According to HSEsol, lutetium nickel borocarbide (LuNi2B2C) (space group No. 139) has a polycrystalline shear modulus G of 79.6 GPa, a polycrystalline Young's modulus E of 212 GPa, a ν (polycrystalline) of 0.333, a second-order elastic constant C11 of 305 GPa, a second-order elastic constant C12 of 171 GPa and a second-order elastic constant C13 of 164 GPa. In the lab, it shows a C11 of 293.9 GPa (77 K, ultrasonic phase method) and a C12 of 163.4 GPa (77 K, ultrasonic phase method). According to vdW-DF-cx, Y3Ga5O12 (space group Ia-3d) has a calculated E_g^dir of 3.53 eV. Experiment gives it an optical gap of 5.5 eV (295 K, absorption onset). At the r2SCANh level, Lu5Sn3 (space group No. 193) shows an average volume per atom of 26.2 Å³ per atom. At the HSE06+D3 level, LaPdBi (space group F-43m) shows a second-order elastic constant C33 of 161 GPa, a second-order elastic constant C44 of 37.7 GPa and a second-order elastic constant C66 of 37.7 GPa. According to HSE, grossite (CA2) has a calculated band-gap energy of 5.82 eV. According to r2SCAN0, inverse spinel magnesium indium sulfide (space group No. 74) has a bulk elastic modulus of 80 GPa. According to r²SCAN, rock-salt silver(I) fluoride (space group No. 225) has an average volume per atom of 14.9 Å³ per atom. Measurements on it find a volume of 14.89 Å³/atom (diffraction). At the optB86b-vdW level, tetragonal thallium indium diselenide shows a second-order elastic constant C33 of 76.5 GPa, a second-order elastic constant C44 of 13.3 GPa and a second-order elastic constant C66 of 12.3 GPa. Experiment gives it a C33 of 83.54 GPa (single crystal, ultrasonic pulse-echo overlap), a C44 of 11.88 GPa (single crystal, ultrasonic pulse-echo overlap) and a C66 of 11.24 GPa (single crystal, ultrasonic pulse-echo overlap). At the GGA-PBEsol level, cesium antimony bromide (Cs3Sb2Br9) (space group No. 164) shows a calculated band-gap energy of 1.77 eV. In the lab, it shows an optical gap of 2.31 eV (layered vacancy-ordered perovskite, powder, UV-vis reflectance). At the LAK level, BaCuSeF (space group P4/nmm) shows a calculated band-gap energy of 1.90 eV. In experiments on it, the optical gap is 3.0 eV (at about 300 K). According to r2SCAN+D3, double hexagonal close-packed lanthanum has a second-order elastic constant C33 of 49.1 GPa, a second-order elastic constant C44 of 12.1 GPa and a second-order elastic constant C66 of 12.4 GPa. At the AM05 level, Nd2Te3 (space group Pnma) shows an average volume per atom of 31.5 Å³ per atom. As measured, it has a volume of 31.72 Å³/atom (153 K, diffraction). According to r2SCAN-L, Mo5Ge3 (space group No. 193) has a lattice parameter along the a axis of 7.434 angstrom and a c lattice constant of 5.130 angstrom. At the GGA-PBE level, Ni2NbAl (space group No. 225) shows a lattice parameter along the a axis of 5.994 angstrom. In the lab, it shows a = 5.976 Å (experimental value quoted from da Rocha et al.). At the r2SCAN0 level, L12 Zr3Al shows a spin moment at the Zr site of 0.00 Bohr magnetons. According to PBE+D3, MnGeO3 (space group Pbca) (remark: D3 may have made this false) has a spin moment at the Mn site of 4.02 Bohr magnetons. When it is measured, the ordered moment is 4.27 μB (orthopyroxene (enstatite type), for Mn, 4.2 K, first Mn sublattice, neutron diffraction).